Computed values

Sr3AlAs3 in Cmce by hybrid DFT (HSE06) -> theoretical E_gap 1.59 eV
Al2SbP in I-42d by hybrid DFT (HSE06) -> theoretical E_gap 1.80 eV
As4S5 in P21/m by HSE06+D3 -> theoretical E_gap 2.37 eV
Ga4SnSb2Se in I-42m by optB86b-vdW -> theoretical E_gap 0.00 eV
BaAl(BO3)F2 (BABF) in P63/m by hybrid DFT (HSE06) -> theoretical E_gap 8.30 eV [experimental value: BaAl(BO3)F2 (P-62c): optical gap = 7.52 eV (UV absorption edge)]
calcium niobium oxide CaNbO4 in P21/c by hybrid DFT (HSE06) -> theoretical E_gap 3.87 eV
Gd6NiTe2 in P-62m by DFT (PBEsol) -> theoretical E_gap 0.00 eV
Ca10Si3O12(SO4)3F2 in Pm by hybrid DFT (HSE06) -> theoretical E_gap 6.49 eV
GaGeO3 in P-31m by hybrid DFT (HSE06) -> theoretical E_gap 3.93 eV
Ag2SiSe3 in P21/c by TASK -> theoretical E_gap 1.90 eV
Sc3InS6 in R3 by hybrid DFT (HSE06) -> theoretical E_gap 2.39 eV
NaLiCdO2 in P3m1 by DFT (r2SCAN) -> theoretical E_gap 1.73 eV
Cu2AlBSe4 in I-4 by hybrid DFT (HSE06) -> theoretical E_gap 2.64 eV
potassium calcium bromide K2CaBr4 in Pbam by hybrid DFT (HSE06) -> theoretical E_gap 5.54 eV
B1 cesium hydride by DFT (r2SCAN) -> theoretical E_gap 2.68 eV [experimental value: band gap = 4.4 eV (at zero pressure)]
lithium silver oxide LiAgO2 in P21/c by hybrid DFT (HSE06) -> theoretical E_gap 2.17 eV
MgGa2SiN4 in I-42m by DFT (r2SCAN) -> theoretical E_gap 3.31 eV
cobalt palladium nitride Co3PdN in Pm-3m by DFT (r2SCAN) -> theoretical E_gap 0.00 eV
scandium copper sulfide Sc2CuS in R-3m by DFT (r2SCAN) -> theoretical E_gap 0.00 eV
GaAsS3 in Cmc21 by hybrid DFT (HSE06) -> theoretical E_gap 1.43 eV
BaNb2O3(AsO4)2 in R-3m by GW (G0W0@HSE06) -> theoretical E_gap 4.62 eV
CuGaSeS in I212121 by hybrid DFT (HSE06) -> theoretical E_gap 1.74 eV [experimental value: CuGaSeS (I-42d): band gap = 2.08 eV (experimental value quoted from Samanta)]
Li3FeSi2O7 in P21 by hybrid DFT (HSE06) -> theoretical E_gap 3.56 eV
Cs2Na2B10O17 in C2/c by hybrid DFT (HSE06) -> theoretical E_gap 6.64 eV
elpasolite dipotassium sodium hexafluoroaluminate by GW (G0W0@r²SCAN) -> theoretical E_gap 12.38 eV
Ag4HgGe2S7 in Cc by hybrid DFT (HSE06) -> theoretical E_gap 1.63 eV
BaSr2Br6 in P-31m by hybrid DFT (HSE06) -> theoretical E_gap 5.71 eV
KErSe2 in R-3m by DD-RSH-CAM (remark: 4f levels left out) -> theoretical E_gap 3.31 eV
K2WSe4 in Pnma by r²SCAN+rVV10 -> theoretical E_gap 1.38 eV
kotoite (magnesium orthoborate) by hybrid DFT (HSE06) -> theoretical E_gap 7.27 eV
Pt2TlBi in P-6m2 by HSE06 with spin-orbit coupling -> theoretical E_gap 0.00 eV
cesium barium gallium fluoride CsBa2Ga2F11 in I4/mmm by hybrid DFT (HSE06) -> theoretical E_gap 8.61 eV